| Crystal | Symmetry | System | expt. | Functional | Calculated band gap [eV] |
|---|---|---|---|---|---|
| Mg2AgAlSe4 | I-42m | +1.6% biaxial strain in the (001) plane | - | HSE06 hybrid DFT | 2.77 |
| MgIn2SnAs4 | I-42m, tetragonal | (001) in-plane biaxial strain of +1.5%, no out-of-plane cell relaxation | - | r2SCAN meta-GGA | 0.41 |
| In2AlP2As | P3m1 | +1% biaxial strain in the (0001) plane, other dimensions held | - | RS-DDH | 1.45 |
| Ba2Pt2SnSbGe4 | Amm2 | - | - | HSE12s+SOC | 0.00 |
| BaMgC4 | Cmmm, orthorhombic | - | - | HSE06 hybrid DFT | 3.14 |
| orthorhombic BaSi2 | - | -1% [010] uniaxial strain | unstrained BaSi2 (Pnma): band gap = 1.3 eV | SCAN | 1.08 |
| Si4GeSn3 | R3m, rhombohedral | - | - | r²SCAN+SOC | 0.00 |
| MgSnPAs | Cc | - | - | DFT (PBEsol) | 0.84 |
| BaAl2O4 | I41/a | - | BaAl2O4 (P63): optical gap = 6.5 eV (roughly, at 10 K, by ultraviolet excitation spectroscopy, on a powder) | HSE06 hybrid DFT | 4.06 |
| Mg4ZnSe5 | R3m, rhombohedral | - | - | HSE06 hybrid DFT | 3.02 |
| Hf3STe2Se3 | P1, triclinic | - | - | HSEsol | 0.71 |
| Ba4Pd4Te3Se | Imm2, orthorhombic | biaxial ε∥ = +1%, (010) plane | - | HSE06 hybrid DFT | 0.58 |